formula, space group, case, theory, remark, result, lab value
FePtPdNi, Pmmm, +1% (001) biaxial strain, MACE-MPA-0 (machine-learned potential), -, strain energy Es 1.925 meV atom⁻¹; mean in-plane stress σ∥ (positive = tensile) 2.182 GPa, -
CuGaPCl, I212121, -, GLLB-SC, -, hole effective mass mh* harmonically averaged over directions 0.553 m₀, -
GaP, P6_3mc, under an applied pressure of 10 GPa, LDA, -, "lattice constant a 3.685 angstrom; cell length c 6.094 angstrom; crystal density 4.666 g/cm3; mean nearest-neighbour distance 2.264 angstrom; ⟨dNN⟩ (Ga site, 4-fold coordination) 2.266 angstrom", "GaP (P63mc): a = 3.839, c = 6.34 Å (nanostructure, powder X-ray diffraction); GaP (zincblende, F-43m) at ambient pressure: density = 4.13 g/cm³ (300 K)"
B2 NiMn, Pm-3m, +4.5% shear strain between [001] and [110], rSCAN, -, total magnetic moment per atom 2.38 μB/atom, -
AlN, -, constrained to the GaN lattice, PBEsol0, -, calculated minimum direct band gap 5.265 eV, "unstrained AlN (wurtzite, P63mc): band gap = 6.2 eV (298 K)"
VNbCN, P3m1, -3% (0001) biaxial strain, LDA, -, N(E) within ~0.2 eV of EF 0.443 states/eV per atom; mean magnitude of the group velocity on the Fermi surface 3.737 10⁵ m/s, -
MnS, P6_3/mmc, -, SevenNet-l3i5 (machine-learned potential), -, mean atomic volume 16.8 Å³ per atom, MnS (F-43m): volume = 21.95 Å³/atom (diffraction)
NbWMo2S8, Imm2, -, r²SCAN+D3(BJ), -, calculated energy band gap 0.00 eV, -
CaZn2P2, P-3m1, -, PBEsol, without LO-TO splitting, top zone-centre optical mode 300 cm^-1, -
CsFe2SiAs, I4mm, +1% (001) biaxial strain, PBEsol, -, calculated energy band gap 0.00 eV, -
CdZn6Se3Te4, R3m, +3% biaxial strain in the (0001) plane, PET-MAD-S 1.6 (machine-learned potential), -, strain energy Es 14.29 meV atom⁻¹; mean in-plane stress σ∥ (positive = tensile) 2.722 GPa, -
Hf4TiGeSi2O16, P-4m2, -, LDA, -, "crystal density 7.220 g/cm3; mean nearest-neighbour distance 1.758 angstrom; lattice constant a 6.583 angstrom; cell length c 6.085 angstrom; ⟨dNN⟩ (Ge site, 4-fold coordination) 1.728 angstrom", -
SnGeSi2O8, C2, -, revPBE, -, calculated energy band gap 3.63 eV, -
Hf2Zr3Ti3Si8, Pmm2, at 12 GPa, PBEsol+SOC, -, N(E) within ~0.4 eV of EF 0.517 states/eV per atom, -
NiAgCu2, R3m, -, SevenNet-l3i5 (machine-learned potential), without LO-TO splitting, top zone-centre optical mode 243 cm^-1, -
ZnTe, -, +1.5% uniaxial strain parallel to [110], r²SCAN, -, "strain energy Es 1.346 meV atom⁻¹; σ (uniaxial, tension positive) 1.009 GPa", -
Ga2AlC2, I4/mmm, -, PBEsol, -, N(E) within ~0.2 eV of EF 0.334 states/eV per atom, -
NaInF4, R-3m, -, LDA, -, lowest Γ-point phonon frequency excluding acoustic modes (imaginary reported as negative) 120.8 cm^-1, -
In5N2Sb3, I-4m2, +1.6% biaxial strain in the (001) plane, PBE, -, εzz (z normal to the (001) plane) -2.367 %, -
Ge2Si, I-4m2, -2% (110) biaxial strain, rev-vdW-DF2, without LO-TO splitting, top zone-centre optical mode 398 cm^-1, -
ScBi2AlO6, R3, -, SevenNet-l3i5 (machine-learned potential), -, mean atomic volume 13.4 Å³ per atom, -
BiSbSTe2, -, "2D sheet, biaxial in-plane strain ε = +3%", HSE06@PBE, doubtful, VBM depth below vacuum 5.60 eV, -
NaScZn4P4, P2/m, -, PBEsol, -, calculated energy band gap 0.00 eV, -
AuCuCd2Pb2, F222, -, PBE, -, mean atomic volume 23.1 Å³ per atom, -
H12CuSnN2O6, P-1, +3% (100) biaxial strain, rev-vdW-DF2, doubtful, hole effective mass mh* harmonically averaged over directions 4.085 m₀, -
Hg2PCl, P3m1, -, PBEsol, -, mean atomic volume 28.0 Å³ per atom, -
Ag4AsCl, R-3m, -, PET-MAD-S 1.6 (machine-learned potential), -, ΔHf -0.01 eV atom⁻¹, -
cubic perovskite PbTiO3, -, -, r²SCAN, -, mean atomic volume 12.2 Å³ per atom, PbTiO3 (P4mm): volume = 12.63 Å³/atom (diffraction)
tetragonal KNbO3, -, -1% uniaxial strain parallel to [100], PBEsol, -, mean atomic volume 12.7 Å³ per atom, unstrained KNbO3 (P4mm): volume = 12.98 Å³/atom (diffraction)
antifluorite Be2C, -, "ε_biax = +2.4% in the (110) plane, all other strains zero", PBEsol, without LO-TO splitting, top zone-centre optical mode 689 cm^-1, -
galena (PbS), Fm-3m, -0.75% (001) biaxial strain, GW (G0W0 from PBE), -, calculated energy band gap 0.76 eV, "unstrained PbS (Fm-3m): band gap = 0.41 eV (powder, diffuse reflectance)"
KRbBi2F8, P2/m, -, PBEsol, doubtful, hole effective mass mh* harmonically averaged over directions 2.925 m₀, -